Computed values

Compound; Space group; Case; experimental value; Functional; Result
La₂O₂S (lanthanum oxysulfide); P6₃/mmc, no. 194; temperature: 300; La2O2S (hexagonal, P-3m1): thermal conductivity 0.05 W/(cm K) (single crystal); Boltzmann equation in PET-MAD, on a structure that the potential relaxed and DFT didn't; "direction-averaged lattice thermal conductivity at 300 K from the phonon BTE with a machine-learning interatomic potential 8.19 W/(m·K); largest principal value of the lattice thermal conductivity tensor at 300 K (machine learning interatomic potential, phonon BTE) 9.01 W/(m·K); κL along the lowest-κ direction at 300 K (MLIP, BTE) 6.54 W/(m·K); lattice thermal conductivity anisotropy ratio κ_max/κ_min at 300 K (BTE, machine-learned potential) 1.38; isotopically pure mean κL at 300 K (MLIP, BTE) 8.21 W/(m·K); mean relative phonon linewidth at 300 K (BTE, machine-learning potential) 1.7 %"
Ba₂CdP₂; Ibam, no. 72; temperature: 300; -; Boltzmann equation in PET-MAD, on a structure that the potential relaxed and DFT didn't; "direction-averaged lattice thermal conductivity at 300 K from the phonon BTE with a machine-learning interatomic potential 1.13 W/(m·K); largest principal value of the lattice thermal conductivity tensor at 300 K (machine learning interatomic potential, phonon BTE) 1.43 W/(m·K); κL along the lowest-κ direction at 300 K (MLIP, BTE) 0.85 W/(m·K); lattice thermal conductivity anisotropy ratio κ_max/κ_min at 300 K (BTE, machine-learned potential) 1.68; isotopically pure mean κL at 300 K (MLIP, BTE) 1.13 W/(m·K); mean relative phonon linewidth at 300 K (BTE, machine-learning potential) 4.2 %"
PtTiO₄; I4₁md, no. 109; temperature: 300, grain: 20; -; Boltzmann equation in PET-MAD (on a structure that the potential relaxed and DFT didn't); "direction-averaged lattice thermal conductivity at 300 K from the phonon BTE with a machine-learning interatomic potential 13.80 W/(m·K); largest principal value of the lattice thermal conductivity tensor at 300 K (machine learning interatomic potential, phonon BTE) 17.40 W/(m·K); κL along the lowest-κ direction at 300 K (MLIP, BTE) 12 W/(m·K); lattice thermal conductivity anisotropy ratio κ_max/κ_min at 300 K (BTE, machine-learned potential) 1.44; isotopically pure mean κL at 300 K (MLIP, BTE) 13.90 W/(m·K); mean relative phonon linewidth at 300 K (BTE, machine-learning potential) 1.6 %"
ScAlF₆; P312, no. 149; temperature: 300; -; Boltzmann equation in PET-MAD (on a structure that the potential relaxed and DFT didn't); "direction-averaged lattice thermal conductivity at 300 K from the phonon BTE with a machine-learning interatomic potential 10.10 W/(m·K); largest principal value of the lattice thermal conductivity tensor at 300 K (machine learning interatomic potential, phonon BTE) 15.00 W/(m·K); κL along the lowest-κ direction at 300 K (MLIP, BTE) 7.60 W/(m·K); lattice thermal conductivity anisotropy ratio κ_max/κ_min at 300 K (BTE, machine-learned potential) 1.96; isotopically pure mean κL at 300 K (MLIP, BTE) 10.10 W/(m·K); mean relative phonon linewidth at 300 K (BTE, machine-learning potential) 1.6 %"
Si₂ON₂ (disilicon dinitride oxide); Pbcn, no. 60; temperature: 300; -; Boltzmann equation in PET-MAD, on a structure that the potential relaxed and DFT didn't; "direction-averaged lattice thermal conductivity at 300 K from the phonon BTE with a machine-learning interatomic potential 61.83 W/(m·K); largest principal value of the lattice thermal conductivity tensor at 300 K (machine learning interatomic potential, phonon BTE) 73.19 W/(m·K); κL along the lowest-κ direction at 300 K (MLIP, BTE) 40.12 W/(m·K); lattice thermal conductivity anisotropy ratio κ_max/κ_min at 300 K (BTE, machine-learned potential) 1.82; isotopically pure mean κL at 300 K (MLIP, BTE) 62.62 W/(m·K); mean relative phonon linewidth at 300 K (BTE, machine-learning potential) 0.4 %"
BaAl₂Si₂O₈ (barium aluminosilicate); P321, no. 150; temperature: 300; BaAl2Si2O8 (celsian, C2/c): thermal conductivity 1.42 W/(m K) (bulk average, natural mineral, from water-saturated powder, needle probe); Boltzmann equation in PET-MAD, on a structure that the potential relaxed and DFT didn't; "direction-averaged lattice thermal conductivity at 300 K from the phonon BTE with a machine-learning interatomic potential 4.71 W/(m·K); largest principal value of the lattice thermal conductivity tensor at 300 K (machine learning interatomic potential, phonon BTE) 5.77 W/(m·K); κL along the lowest-κ direction at 300 K (MLIP, BTE) 2.59 W/(m·K); lattice thermal conductivity anisotropy ratio κ_max/κ_min at 300 K (BTE, machine-learned potential) 2.22; isotopically pure mean κL at 300 K (MLIP, BTE) 4.72 W/(m·K); mean relative phonon linewidth at 300 K (BTE, machine-learning potential) 2.0 %"
KAuO₂ (potassium aurate); Pmmm, no. 47; temperature: 300; -; Boltzmann equation in PET-MAD, on a structure that the potential relaxed and DFT didn't; "direction-averaged lattice thermal conductivity at 300 K from the phonon BTE with a machine-learning interatomic potential 11.10 W/(m·K); largest principal value of the lattice thermal conductivity tensor at 300 K (machine learning interatomic potential, phonon BTE) 28.35 W/(m·K); κL along the lowest-κ direction at 300 K (MLIP, BTE) 2.22 W/(m·K); lattice thermal conductivity anisotropy ratio κ_max/κ_min at 300 K (BTE, machine-learned potential) 12.75; isotopically pure mean κL at 300 K (MLIP, BTE) 11.15 W/(m·K); mean relative phonon linewidth at 300 K (BTE, machine-learning potential) 2.2 %"
MgNb₂O₄; Pm, no. 6; temperature: 300, grain: 20; -; Boltzmann equation in PET-MAD, on a structure that the potential relaxed and DFT didn't; "direction-averaged lattice thermal conductivity at 300 K from the phonon BTE with a machine-learning interatomic potential 26.77 W/(m·K); largest principal value of the lattice thermal conductivity tensor at 300 K (machine learning interatomic potential, phonon BTE) 40.37 W/(m·K); κL along the lowest-κ direction at 300 K (MLIP, BTE) 8.83 W/(m·K); lattice thermal conductivity anisotropy ratio κ_max/κ_min at 300 K (BTE, machine-learned potential) 4.57; isotopically pure mean κL at 300 K (MLIP, BTE) 27.11 W/(m·K); mean relative phonon linewidth at 300 K (BTE, machine-learning potential) 0.7 %"
CaCd₂Sb₂; P-3m1, no. 164; temperature: 300, grain: 50; thermal conductivity 1.06 W/(m K) (295 K, less the electrons' part, measured total less a negligible Wiedemann-Franz part); Boltzmann equation in PET-MAD, on a structure that the potential relaxed and DFT didn't; "direction-averaged lattice thermal conductivity at 300 K from the phonon BTE with a machine-learning interatomic potential 1.61 W/(m·K); largest principal value of the lattice thermal conductivity tensor at 300 K (machine learning interatomic potential, phonon BTE) 1.70 W/(m·K); κL along the lowest-κ direction at 300 K (MLIP, BTE) 1.43 W/(m·K); lattice thermal conductivity anisotropy ratio κ_max/κ_min at 300 K (BTE, machine-learned potential) 1.19; isotopically pure mean κL at 300 K (MLIP, BTE) 1.62 W/(m·K); mean relative phonon linewidth at 300 K (BTE, machine-learning potential) 4.3 %"
LaTaN₂Se; P4mm, no. 99; temperature: 300; -; Boltzmann equation in PET-MAD, on a structure that the potential relaxed and DFT didn't; "direction-averaged lattice thermal conductivity at 300 K from the phonon BTE with a machine-learning interatomic potential 8.49 W/(m·K); largest principal value of the lattice thermal conductivity tensor at 300 K (machine learning interatomic potential, phonon BTE) 11.20 W/(m·K); κL along the lowest-κ direction at 300 K (MLIP, BTE) 3.08 W/(m·K); lattice thermal conductivity anisotropy ratio κ_max/κ_min at 300 K (BTE, machine-learned potential) 3.64; isotopically pure mean κL at 300 K (MLIP, BTE) 8.59 W/(m·K); mean relative phonon linewidth at 300 K (BTE, machine-learning potential) 2.0 %"
LiSc3B2O8; C2/m; temperature: 300; -; Boltzmann equation in PET-MAD, on a structure that the potential relaxed and DFT didn't; "direction-averaged lattice thermal conductivity at 300 K from the phonon BTE with a machine-learning interatomic potential 4.88 W/(m·K); largest principal value of the lattice thermal conductivity tensor at 300 K (machine learning interatomic potential, phonon BTE) 5.94 W/(m·K); κL along the lowest-κ direction at 300 K (MLIP, BTE) 3.98 W/(m·K); lattice thermal conductivity anisotropy ratio κ_max/κ_min at 300 K (BTE, machine-learned potential) 1.49; isotopically pure mean κL at 300 K (MLIP, BTE) 4.93 W/(m·K); mean relative phonon linewidth at 300 K (BTE, machine-learning potential) 3.6 %"
NaBeB₃N₄; P6₃/mmc, no. 194; temperature: 300; -; Boltzmann equation in PET-MAD, on a structure that the potential relaxed and DFT didn't; "direction-averaged lattice thermal conductivity at 300 K from the phonon BTE with a machine-learning interatomic potential 16.02 W/(m·K); isotopically pure mean κL at 300 K (MLIP, BTE) 17.98 W/(m·K); mean relative phonon linewidth at 300 K (BTE, machine-learning potential) 5.0 %; coherence (tunnelling) conductivity normalised to total κL at 300 K (BTE, MLIP force constants) 3 %; τ_4ph⁻¹/τ_tot⁻¹ for heat-carrying phonons at T = 300 K (machine-learned potential, Boltzmann equation) 11 %; Λ50 at 300 K (phonon BTE, MLIP) 14.7 nm"
K₂WO₄ (dipotassium tungstate); Fd-3m, no. 227; temperature: 300; -; Boltzmann equation in PET-MAD, on a structure that the potential relaxed and DFT didn't; "direction-averaged lattice thermal conductivity at 300 K from the phonon BTE with a machine-learning interatomic potential 1.71 W/(m·K); largest principal value of the lattice thermal conductivity tensor at 300 K (machine learning interatomic potential, phonon BTE) 1.71 W/(m·K); κL along the lowest-κ direction at 300 K (MLIP, BTE) 1.71 W/(m·K); isotopically pure mean κL at 300 K (MLIP, BTE) 1.73 W/(m·K); mean relative phonon linewidth at 300 K (BTE, machine-learning potential) 4.6 %; coherence (tunnelling) conductivity normalised to total κL at 300 K (BTE, MLIP force constants) 17 %"
BaB₂S₄; P4/nbm, no. 125; temperature: 300; -; Boltzmann equation in PET-MAD, on a structure that the potential relaxed and DFT didn't; "direction-averaged lattice thermal conductivity at 300 K from the phonon BTE with a machine-learning interatomic potential 7.98 W/(m·K); largest principal value of the lattice thermal conductivity tensor at 300 K (machine learning interatomic potential, phonon BTE) 18.92 W/(m·K); κL along the lowest-κ direction at 300 K (MLIP, BTE) 2.52 W/(m·K); lattice thermal conductivity anisotropy ratio κ_max/κ_min at 300 K (BTE, machine-learned potential) 7.52; isotopically pure mean κL at 300 K (MLIP, BTE) 8.48 W/(m·K); mean relative phonon linewidth at 300 K (BTE, machine-learning potential) 1.7 %"
Ca2CdBr6; P312; temperature: 300; -; Boltzmann equation in PET-MAD, on a structure that the potential relaxed and DFT didn't; "direction-averaged lattice thermal conductivity at 300 K from the phonon BTE with a machine-learning interatomic potential 0.89 W/(m·K); largest principal value of the lattice thermal conductivity tensor at 300 K (machine learning interatomic potential, phonon BTE) 0.94 W/(m·K); κL along the lowest-κ direction at 300 K (MLIP, BTE) 0.87 W/(m·K); lattice thermal conductivity anisotropy ratio κ_max/κ_min at 300 K (BTE, machine-learned potential) 1.08; isotopically pure mean κL at 300 K (MLIP, BTE) 0.89 W/(m·K); mean relative phonon linewidth at 300 K (BTE, machine-learning potential) 4.6 %"
Ba₈AgP₅; I-4, no. 82; temperature: 300; -; Boltzmann equation in PET-MAD, on a structure that the potential relaxed and DFT didn't; "direction-averaged lattice thermal conductivity at 300 K from the phonon BTE with a machine-learning interatomic potential 1.13 W/(m·K); largest principal value of the lattice thermal conductivity tensor at 300 K (machine learning interatomic potential, phonon BTE) 1.19 W/(m·K); κL along the lowest-κ direction at 300 K (MLIP, BTE) 1.10 W/(m·K); lattice thermal conductivity anisotropy ratio κ_max/κ_min at 300 K (BTE, machine-learned potential) 1.08; isotopically pure mean κL at 300 K (MLIP, BTE) 1.13 W/(m·K); mean relative phonon linewidth at 300 K (BTE, machine-learning potential) 3.1 %"
AcZnPO; P4/nmm; temperature: 300; -; Boltzmann equation in PET-MAD (on a structure that the potential relaxed and DFT didn't); "direction-averaged lattice thermal conductivity at 300 K from the phonon BTE with a machine-learning interatomic potential 5.70 W/(m·K); largest principal value of the lattice thermal conductivity tensor at 300 K (machine learning interatomic potential, phonon BTE) 7.80 W/(m·K); isotopically pure mean κL at 300 K (MLIP, BTE) 5.80 W/(m·K); mean relative phonon linewidth at 300 K (BTE, machine-learning potential) 1.8 %; Λ50 at 300 K (phonon BTE, MLIP) 19.2 nm"
Ta₃Fe₄Os₂Al₃; I4/mmm, no. 139; temperature: 300; -; Boltzmann equation in PET-OMat, on a structure that the potential relaxed and DFT didn't; "direction-averaged lattice thermal conductivity at 300 K from the phonon BTE with a machine-learning interatomic potential 19.95 W/(m·K); largest principal value of the lattice thermal conductivity tensor at 300 K (machine learning interatomic potential, phonon BTE) 22.20 W/(m·K); κL along the lowest-κ direction at 300 K (MLIP, BTE) 15.46 W/(m·K); lattice thermal conductivity anisotropy ratio κ_max/κ_min at 300 K (BTE, machine-learned potential) 1.44; isotopically pure mean κL at 300 K (MLIP, BTE) 20.15 W/(m·K); mean relative phonon linewidth at 300 K (BTE, machine-learning potential) 0.3 %"
RaIF; P4/nmm, no. 129; temperature: 300; -; Boltzmann equation in PET-MAD, on a structure that the potential relaxed and DFT didn't; "direction-averaged lattice thermal conductivity at 300 K from the phonon BTE with a machine-learning interatomic potential 0.69 W/(m·K); largest principal value of the lattice thermal conductivity tensor at 300 K (machine learning interatomic potential, phonon BTE) 0.84 W/(m·K); κL along the lowest-κ direction at 300 K (MLIP, BTE) 0.39 W/(m·K); lattice thermal conductivity anisotropy ratio κ_max/κ_min at 300 K (BTE, machine-learned potential) 2.15; isotopically pure mean κL at 300 K (MLIP, BTE) 0.69 W/(m·K); mean relative phonon linewidth at 300 K (BTE, machine-learning potential) 4.4 %"
SrU₂O₇; R-3m, no. 166; temperature: 300; -; Boltzmann equation in PET-OMat, on a structure that the potential relaxed and DFT didn't; "direction-averaged lattice thermal conductivity at 300 K from the phonon BTE with a machine-learning interatomic potential 3.46 W/(m·K); largest principal value of the lattice thermal conductivity tensor at 300 K (machine learning interatomic potential, phonon BTE) 3.54 W/(m·K); κL along the lowest-κ direction at 300 K (MLIP, BTE) 3.42 W/(m·K); lattice thermal conductivity anisotropy ratio κ_max/κ_min at 300 K (BTE, machine-learned potential) 1.03; isotopically pure mean κL at 300 K (MLIP, BTE) 3.46 W/(m·K); mean relative phonon linewidth at 300 K (BTE, machine-learning potential) 4.7 %"
CuCoO₂ delafossite; -; temperature: 300; -; Boltzmann equation in PET-MAD, on a structure that the potential relaxed and DFT didn't; "direction-averaged lattice thermal conductivity at 300 K from the phonon BTE with a machine-learning interatomic potential 107.0 W/(m·K); largest principal value of the lattice thermal conductivity tensor at 300 K (machine learning interatomic potential, phonon BTE) 116.34 W/(m·K); κL along the lowest-κ direction at 300 K (MLIP, BTE) 102.34 W/(m·K); lattice thermal conductivity anisotropy ratio κ_max/κ_min at 300 K (BTE, machine-learned potential) 1.14; isotopically pure mean κL at 300 K (MLIP, BTE) 110.48 W/(m·K); mean relative phonon linewidth at 300 K (BTE, machine-learning potential) 1.5 %"
NaCuO₂ (sodium cuprate(III)); C2/m, no. 12; temperature: 300; -; Boltzmann equation in PET-MAD, on a structure that the potential relaxed and DFT didn't; "direction-averaged lattice thermal conductivity at 300 K from the phonon BTE with a machine-learning interatomic potential 16.78 W/(m·K); largest principal value of the lattice thermal conductivity tensor at 300 K (machine learning interatomic potential, phonon BTE) 34.90 W/(m·K); κL along the lowest-κ direction at 300 K (MLIP, BTE) 5.75 W/(m·K); lattice thermal conductivity anisotropy ratio κ_max/κ_min at 300 K (BTE, machine-learned potential) 6.07; isotopically pure mean κL at 300 K (MLIP, BTE) 16.91 W/(m·K); mean relative phonon linewidth at 300 K (BTE, machine-learning potential) 2.1 %"
Zn₂SbI; Pna2₁, no. 33; temperature: 300; -; Boltzmann equation in PET-MAD, on a structure that the potential relaxed and DFT didn't; "direction-averaged lattice thermal conductivity at 300 K from the phonon BTE with a machine-learning interatomic potential 0.63 W/(m·K); largest principal value of the lattice thermal conductivity tensor at 300 K (machine learning interatomic potential, phonon BTE) 0.72 W/(m·K); κL along the lowest-κ direction at 300 K (MLIP, BTE) 0.58 W/(m·K); lattice thermal conductivity anisotropy ratio κ_max/κ_min at 300 K (BTE, machine-learned potential) 1.24; isotopically pure mean κL at 300 K (MLIP, BTE) 0.64 W/(m·K); mean relative phonon linewidth at 300 K (BTE, machine-learning potential) 7.3 %"
RbLaF4; P21/m; temperature: 300; -; Boltzmann equation in PET-MAD, on a structure that the potential relaxed and DFT didn't; "direction-averaged lattice thermal conductivity at 300 K from the phonon BTE with a machine-learning interatomic potential 1.67 W/(m·K); largest principal value of the lattice thermal conductivity tensor at 300 K (machine learning interatomic potential, phonon BTE) 2.13 W/(m·K); κL along the lowest-κ direction at 300 K (MLIP, BTE) 1.15 W/(m·K); lattice thermal conductivity anisotropy ratio κ_max/κ_min at 300 K (BTE, machine-learned potential) 1.86; isotopically pure mean κL at 300 K (MLIP, BTE) 1.68 W/(m·K); mean relative phonon linewidth at 300 K (BTE, machine-learning potential) 4.9 %"
LiAl₂TaO₆; R3, no. 146; temperature: 300, grain: 20; -; Boltzmann equation in PET-MAD, on a structure that the potential relaxed and DFT didn't; "direction-averaged lattice thermal conductivity at 300 K from the phonon BTE with a machine-learning interatomic potential 6.78 W/(m·K); largest principal value of the lattice thermal conductivity tensor at 300 K (machine learning interatomic potential, phonon BTE) 6.96 W/(m·K); κL along the lowest-κ direction at 300 K (MLIP, BTE) 6.41 W/(m·K); lattice thermal conductivity anisotropy ratio κ_max/κ_min at 300 K (BTE, machine-learned potential) 1.09; isotopically pure mean κL at 300 K (MLIP, BTE) 6.81 W/(m·K); mean relative phonon linewidth at 300 K (BTE, machine-learning potential) 1.8 %"
Rb₂Pd₃Se₄; Fddd, no. 70; temperature: 300; -; Boltzmann equation in PET-MAD, on a structure that the potential relaxed and DFT didn't; "direction-averaged lattice thermal conductivity at 300 K from the phonon BTE with a machine-learning interatomic potential 0.87 W/(m·K); largest principal value of the lattice thermal conductivity tensor at 300 K (machine learning interatomic potential, phonon BTE) 1.24 W/(m·K); κL along the lowest-κ direction at 300 K (MLIP, BTE) 0.23 W/(m·K); lattice thermal conductivity anisotropy ratio κ_max/κ_min at 300 K (BTE, machine-learned potential) 5.28; isotopically pure mean κL at 300 K (MLIP, BTE) 0.89 W/(m·K); mean relative phonon linewidth at 300 K (BTE, machine-learning potential) 2.4 %"
TlLu₂Ga₃O₉; P6₃cm, no. 185; temperature: 300; -; Boltzmann equation in PET-MAD, on a structure that the potential relaxed and DFT didn't; "direction-averaged lattice thermal conductivity at 300 K from the phonon BTE with a machine-learning interatomic potential 9.68 W/(m·K); largest principal value of the lattice thermal conductivity tensor at 300 K (machine learning interatomic potential, phonon BTE) 11.35 W/(m·K); κL along the lowest-κ direction at 300 K (MLIP, BTE) 8.84 W/(m·K); lattice thermal conductivity anisotropy ratio κ_max/κ_min at 300 K (BTE, machine-learned potential) 1.28; isotopically pure mean κL at 300 K (MLIP, BTE) 9.81 W/(m·K); mean relative phonon linewidth at 300 K (BTE, machine-learning potential) 2.4 %"
FeTe₂ (iron ditelluride); Pa-3, no. 205; temperature: 300; FeTe2 (Pnnm): thermal conductivity 3.36 W/(m K) (polycrystal, 300 K, measured total); Boltzmann equation in PET-MAD, on a structure that the potential relaxed and DFT didn't; "direction-averaged lattice thermal conductivity at 300 K from the phonon BTE with a machine-learning interatomic potential 11.80 W/(m·K); largest principal value of the lattice thermal conductivity tensor at 300 K (machine learning interatomic potential, phonon BTE) 11.80 W/(m·K); κL along the lowest-κ direction at 300 K (MLIP, BTE) 11.8 W/(m·K); lattice thermal conductivity anisotropy ratio κ_max/κ_min at 300 K (BTE, machine-learned potential) 1.00; isotopically pure mean κL at 300 K (MLIP, BTE) 12.27 W/(m·K); mean relative phonon linewidth at 300 K (BTE, machine-learning potential) 0.6 %"
BaNiO₂; Cmcm, no. 63; temperature: 300; -; Boltzmann equation in PET-MAD (on a structure that the potential relaxed and DFT didn't); "direction-averaged lattice thermal conductivity at 300 K from the phonon BTE with a machine-learning interatomic potential 5.60 W/(m·K); largest principal value of the lattice thermal conductivity tensor at 300 K (machine learning interatomic potential, phonon BTE) 11.40 W/(m·K); κL along the lowest-κ direction at 300 K (MLIP, BTE) 2.50 W/(m·K); lattice thermal conductivity anisotropy ratio κ_max/κ_min at 300 K (BTE, machine-learned potential) 4.57; isotopically pure mean κL at 300 K (MLIP, BTE) 5.80 W/(m·K); mean relative phonon linewidth at 300 K (BTE, machine-learning potential) 2.2 %"
LiTm₂PS₂; R3m, no. 160; temperature: 300; -; Boltzmann equation in PET-OMat, on a structure that the potential relaxed and DFT didn't; "direction-averaged lattice thermal conductivity at 300 K from the phonon BTE with a machine-learning interatomic potential 5.12 W/(m·K); largest principal value of the lattice thermal conductivity tensor at 300 K (machine learning interatomic potential, phonon BTE) 6.97 W/(m·K); κL along the lowest-κ direction at 300 K (MLIP, BTE) 1.43 W/(m·K); lattice thermal conductivity anisotropy ratio κ_max/κ_min at 300 K (BTE, machine-learned potential) 4.86; isotopically pure mean κL at 300 K (MLIP, BTE) 5.14 W/(m·K)"
Ba₂RhTaO₆; Fm-3m, no. 225; temperature: 300; -; Boltzmann equation in PET-MAD (on a structure that the potential relaxed and DFT didn't); "direction-averaged lattice thermal conductivity at 300 K from the phonon BTE with a machine-learning interatomic potential 9.00 W/(m·K); largest principal value of the lattice thermal conductivity tensor at 300 K (machine learning interatomic potential, phonon BTE) 9.00 W/(m·K); κL along the lowest-κ direction at 300 K (MLIP, BTE) 9.00 W/(m·K); lattice thermal conductivity anisotropy ratio κ_max/κ_min at 300 K (BTE, machine-learned potential) 1.00; isotopically pure mean κL at 300 K (MLIP, BTE) 9.10 W/(m·K); mean relative phonon linewidth at 300 K (BTE, machine-learning potential) 1.5 %"
LaZnPO; P4/nmm; temperature: 300; -; Boltzmann equation in PET-MAD (on a structure that the potential relaxed and DFT didn't); "direction-averaged lattice thermal conductivity at 300 K from the phonon BTE with a machine-learning interatomic potential 8.10 W/(m·K); largest principal value of the lattice thermal conductivity tensor at 300 K (machine learning interatomic potential, phonon BTE) 10.50 W/(m·K); κL along the lowest-κ direction at 300 K (MLIP, BTE) 3.30 W/(m·K); lattice thermal conductivity anisotropy ratio κ_max/κ_min at 300 K (BTE, machine-learned potential) 3.23; isotopically pure mean κL at 300 K (MLIP, BTE) 8.20 W/(m·K); mean relative phonon linewidth at 300 K (BTE, machine-learning potential) 1.8 %"